DFT results

[SCAN] Al2TeO6 [P-31m, trigonal]: electron effective mass = 0.35 m₀
[BEEF-vdW] VCuAl [P4/nmm, tetragonal]: volume per atom = 13.7 Å³ per atom
[GGA-PBEsol] Hg3ZnSe3Te [Pmm2, orthorhombic]: lowest zone-centre optic mode frequency (negative when imaginary) = 19.66 cm-1
[GGA-PBEsol] WMoAuAl5 [Pmm2, orthorhombic]: B_0 = 163 GPa
[r2SCAN+D3(BJ)] SbAs3Se2Te4 [Pm]: mass density = 6.110 g/cm³, average distance from each atom to its closest neighbor = 2.806 Å, lattice parameter a = 6.955 Å, b lattice parameter = 4.009 Å, lattice parameter c = 10.16 Å, angle between the a and c axes of the conventional cell = 103.2 deg
[GGA-PBEsol] CaMnAl6 [P4/mmm]: volume per atom = 18.8 Å³ per atom
[GGA-PBEsol] Cr3Fe [Cmcm, orthorhombic], -2.4% biaxial strain parallel to (001), zero out-of-plane strain (remark: doubtful: the cells may be in different spin or electronic states, so their differences needn't come from the stated change): mean density of states in a window of roughly ±0.2 eV centred on E_F = 1.155 states/eV per atom
[r²SCAN] BaCr4InO7 [F-43m]: mass density = 5.466 g/cm³, average distance from each atom to its closest neighbor = 2.049 Å, lattice parameter a = 8.859 Å, average nearest-neighbor distance at the 4-coordinate Cr site = 1.958 Å
[PET-MAD-S 1.6 (machine-learned potential)] copper zinc germanium sulfide [Ama2, orthorhombic]: Voigt–Reuss–Hill shear modulus = 22.69 GPa, Hill-averaged Young's modulus = 61.63 GPa, ν (Hill average) = 0.358, v_L (polycrystal) = 4.870 km/s, S-wave velocity of the polycrystalline material = 2.291 km/s, θ_D from the mean sound velocity = 288.3 K [lab value: Cu2ZnGeS4 (I-42m): Debye temperature = 340 K (polycrystal, from elastic constants, from ultrasonic pulse-echo speeds of sound)]
[GGA-PBEsol] SrPb2Te3 [Immm, orthorhombic]: volume per atom = 34.5 Å³ per atom
[r²SCAN] wolframite InTaO4 [P2/c], +0.5% biaxial strain in the (001) plane: volume per atom = 12.2 Å³ per atom [lab value: unstrained InTaO4 (P2/c): volume = 11.98 Å³/atom (diffraction)]
[MACE-MPA-0 (machine-learned potential)] CoFe3N4 [Pc, monoclinic]: volume per atom = 9.5 Å³ per atom
[OFR2] TiHf2VO8 [C222], +2% biaxial strain in the (100) plane: mean density of states in a window of roughly ±0.4 eV centred on E_F = 0.171 states/eV per atom, near-E_F spin polarization = 96.55 %, maximum spin magnetic moment on a single atom = 0.948 Bohr magnetons
[rVV10] C38H22 [P21/c, monoclinic] (remark: doubtful: the cell isn't fully relaxed; without LO-TO splitting): highest phonon wavenumber at q = 0 (without LO–TO splitting) = 3132 cm-1
[GGA-PBEsol] VWB4 [Pmma, orthorhombic]: calculated band gap E_g = 0.00 eV
[r²SCAN] Cr3GaN [Cmcm, orthorhombic] (remark: doubtful): calculated band gap E_g = 0.00 eV
[LDA] Sb4Te3 [R-3m, rhombohedral], -4.5% [11-20] uniaxial strain (remark: doubtful: it relaxed to a cell whose proportions differ from the given one's by over 8%): calculated band gap E_g = 0.00 eV
[HSEsol] Nb3VSi2Sn2 [P-6m2]: calculated band gap E_g = 0.00 eV
[MACE-MPA-0 (machine-learned potential)] ZrTi5S8 [Cmmm], +3% uniaxial strain along [001]: energy relative to the unstrained structure = 4.269 meV atom⁻¹, uniaxial stress (tension positive) = 2.690 GPa
[LDA] Sr3Zn [P4/mmm, tetragonal], +2% biaxial strain parallel to (001): calculated band gap E_g = 0.00 eV
[rSCAN] TiRh2Ga [Fm-3m, cubic]: mean density of states in a window of roughly ±0.2 eV centred on E_F = 0.783 states/eV per atom, mean carrier speed at the Fermi energy = 2.669 10⁵ m/s
[GGA-PBEsol] vanadium monotelluride [Cmcm, orthorhombic], +1% biaxial strain parallel to (001): distance from V to its farthest first-shell neighbor = 2.782 Å, lattice strain perpendicular to the (001) planes = -1.671 %
[PET-OMat-S (machine-learned potential)] Cu2ZnVS4 [I-4]: volume per atom = 18.8 Å³ per atom
[optB88-vdW] Ti2NbGa2 [P4/mbm, tetragonal] (remark: doubtful: it includes the strain energy of another functional's geometry): formation enthalpy = -0.37 eV/atom